Computed values

According to DFT (PBEsol), cubic Pt4AlGa3 in Im-3m has an atomic volume of 14.6 Å3/atom.
According to DFT (PBEsol), tetragonal MgSn3 in I4/mmm has an enthalpy of formation of -0.08 eV/atom.
At the MS-PBEl level, hexagonal RbKNaSb in P63mc (remark: doubtful: the cell isn't fully relaxed) shows an enthalpy of formation of -0.41 eV/atom.
At the PET-OMat-S (machine-learned potential) level, monoclinic CaPb2TeO6 in C2/m shows a minimum optical phonon frequency ω_min at the Γ point (imaginary modes negative) of 15.10 cm^-1.
According to TASK, Ga2Al2PSb3 in P3m1 has a hole eff. mass (directional harmonic avg.) of 0.200 m₀.
According to DFT-LDA, MgAuGaSe3 in Cm (on the lattice of MgAgGaSe3) has a D(E) averaged from about 0.2 eV below to about 0.2 eV above EF of 0.043 states/eV per atom.
According to rVV10, rhombohedral disilicon tritelluride in R-3m (with the lattice vectors of Ge2Te3) (remark: without LO-TO splitting) has a highest optical phonon frequency at Γ of 276 cm^-1.
According to WC, cubic Cs3TeO4Cl in P-43m has a theoretical smallest valence-to-conduction band gap at the same k-point of 3.265 eV.
According to WC, HfAuIn in F-43m has a theoretical E_gap of 0.36 eV.
At the HSE12 level, monoclinic YAgSe2 in C2/m (under biaxial strain of +0.5% in the (010) plane) shows a theoretical E_gap of 2.96 eV.
According to TPSSh, rhombohedral ScZn3GaSe6 in R3m has a theoretical smallest valence-to-conduction band gap at the same k-point of 0.263 eV.
According to HSE06 hybrid DFT, B2 PdAl (under biaxial strain of +2.4% in the (001) plane) has a theoretical E_gap of 0.00 eV.
According to r2SCAN meta-GGA, orthorhombic Y2Fe4Si3Ge in Amm2 has an enthalpy of formation of -0.45 eV/atom.
At the DFT (PBEsol) level, Y2AsO2 in I4/mmm shows an a of 3.741 angstrom, a cell length c of 12.65 angstrom, a mass density of 5.340 g/cm3 and a mean distance to the closest neighbouring atom of 2.418 angstrom.
At the PET-OMat-S (machine-learned potential) level, trigonal Mg2Hg2S3Se in P3m1 shows an enthalpy of formation of -0.75 eV/atom.
At the rVV10 level, Ga3Al3TeSe2S3 in P31m (+1% biaxial strain in the (0001) plane) shows a minimum optical phonon frequency ω_min at the Γ point (imaginary modes negative) of 67.34 cm^-1.
At the TASK level, monoclinic AgBSe2 in Cc (external pressure of 4 GPa) shows a theoretical E_gap of 1.21 eV.
According to SevenNet-l3i5 (machine-learned potential), zinc blende cadmium(II) selenide (ε_[110] = +1.5%, uniaxial) has a minimum optical phonon frequency ω_min at the Γ point (imaginary modes negative) of 159.2 cm^-1.
At the r²SCAN+D3(BJ)+SOC level, stannite-type copper cadmium tin selenide shows an atomic volume of 24.1 Å3/atom. Experimentally, it has a volume of 24.26 Å³/atom (diffraction).
According to r2SCAN meta-GGA, trigonal TaWN in P31m has a ρ(300 K) of 59.9 uOhm cm.
At the PET-OMAD-S (machine-learned potential) level, tetragonal La2VAsO8 in I-4m2 shows a transverse elastic wave velocity in the polycrystal of 2.518 km/s and a Debye temperature from elastic constants of 334.2 K.
According to MACE-MPA-0 (machine-learned potential), tetragonal SiGe3O8 in P-4 (+2.4% equibiaxial strain in (001), other strain components zero) has a minimum optical phonon frequency ω_min at the Γ point (imaginary modes negative) of 36.58 cm^-1.
At the PET-OMAD-S (machine-learned potential) level, orthorhombic WPt2 in Immm (ε_[100] = -2.25%, uniaxial) shows a minimum optical phonon frequency ω_min at the Γ point (imaginary modes negative) of 107.5 cm^-1.
At the r²SCAN+SOC level, tetragonal Cd2GeSiP4 in I-4 shows an atomic volume of 21.8 Å3/atom.